| Compound | Space group | Case | Method | Remark | Result | measured |
|---|---|---|---|---|---|---|
| In1 N2 Sc1 | P4/nmm, #129 | - | PET-MAD-S 1.6 (machine-learned potential) | - | lowest optical phonon frequency at Γ (imaginary shown as negative) 118.2 cm-1 | - |
| ScGeSbTe4 | I-4m2 | +1.5% biaxial strain in the (001) plane | DFT-PBE | doubtful | energy relative to the unstrained structure 5.334 meV per atom | - |
| Sn3Ge | P-4m2 | -1.6% biaxial strain in the (001) plane | GFN1-xTB (tight binding) | - | V/N 30.7 Å3/atom | - |
| PtNi3Zn4 | R3 | - | DFT-r2SCAN | - | density of states within about 0.2 eV of the Fermi energy 0.461 states/eV per atom | - |
| Ta2TiAl9 | Fmmm | - | DFT-PBEsol | - | computed electronic band gap 0.00 eV | - |
| H3 K1 Mn1 | Pm-3m, #221 | spin polarisation off | WC | doubtful | density of states within about 0.4 eV of the Fermi energy 1.109 states/eV per atom | - |
| Fe1 Ni9 Pt2 | Cmmm, #65 | - | LAK | doubtful: it includes the strain energy of another functional's geometry | E_form -0.12 eV per atom | - |
| Pd1 Sn1 | Pnma, #62 | -1% (100) biaxial strain | PET-OMat-S (machine-learned potential) | - | V/N 19.8 Å3/atom | unstrained Pd1 Sn1 (Pnma): volume 18.74 Å³/atom (diffraction) |
| MgZn3S4 | P-43m | -1.5% biaxial strain in the (111) plane, other dimensions held | DFT-PBE | - | computed electronic band gap 2.36 eV | Zn0.75Mg0.25S (alloy, P63mc): band gap 3.95 eV (film, 300 K, optical transmission) |
| GeBiSbTe4 | - | sheet | DFT-PBEsol | - | computed electronic band gap 0.82 eV | - |
| Ge2 Si5 Sn1 | P3m1, #156 | under 2 GPa | DFT (LDA) | - | density of states within about 0.2 eV of the Fermi energy 0.123 states/eV per atom | - |
| YCd2Si2 | P-3m1 | - | PET-OMat-S (machine-learned potential) | - | E_form -0.18 eV per atom | - |
| C2 Nb1 V1 | P-6m2, #187 | -1.5% (0001) biaxial strain | DFT-PBE | - | V/N 10.3 Å3/atom | - |
| B2 Cr5 P1 | I4/mcm, #140 | - | DFT-PBE | - | net spin moment 0.00 μB per atom | - |
| HfSnS2Se2 | - | sheet, -1.5% uniaxial strain in its plane, at right angles to a shortest lattice vector | DFT-HSE06 | - | computed direct band gap 1.061 eV | - |
| Cl6 Mo1 V1 | P-31m, #162 | +2% (10-10) biaxial strain | optB88-vdW | - | net spin moment 0.48 μB per atom | - |
| Na4BrCl3 | Pm-3m | - | HSE06@PBE | - | computed direct band gap 6.132 eV | - |
| W2Mo2Se3Te5 | P3m1 | +1% uniaxial strain along [0001] | optB88-vdW | - | hole eff. mass (directional harmonic avg.) 0.745 m₀ | - |
| Hf1 Mo1 Se2 Te2 | - | 2D sheet | DFT-PBEsol | doubtful: differences from other cells or methods may come from unequal k-meshes, smearings or other settings | maximum site-projected spin moment 0.000 μB | - |
| Pb2 S3 Zn1 | P3m1, #156 | - | DFT-PBE | - | E_form -0.47 eV per atom | - |
| Ga4 S1 Se3 | - | 2D sheet, +0.5% in-plane biaxial strain | DFT-PBEsol | - | ionization energy 5.94 eV | - |
| Ag5 Cd3 | Pm, #6 | - | DFT-PBEsol | - | V/N 17.8 Å3/atom | - |
| Ge3 N8 Si3 | P-6, #174 | - | PET-OMAD-S (machine-learned potential) | - | E_form -0.72 eV per atom | - |
| hexagonal graphite (C) | - | - | rev-vdW-DF2 | - | Voigt–Reuss–Hill shear modulus 116.5 GPa; modulus of elasticity (Hill average) 281.2 GPa; elastic modulus C11 1060 GPa; elastic modulus C12 189.4 GPa; elastic modulus C13 -4.08 GPa; elastic modulus C33 42.20 GPa | shear modulus 9.7 GPa (graphite, polycrystal, 298 K, isotropic graphite, extrapolated to zero porosity), Young's modulus 1000 GPa (graphite, single crystal, whisker, tensile modulus along whisker axis), C11 1060 GPa (graphite, velocity of sound), C12 180 GPa (graphite (hexagonal), single crystal), C13 15 GPa (graphite, single crystal, 293 K), C33 36.5 GPa (graphite, velocity of sound) |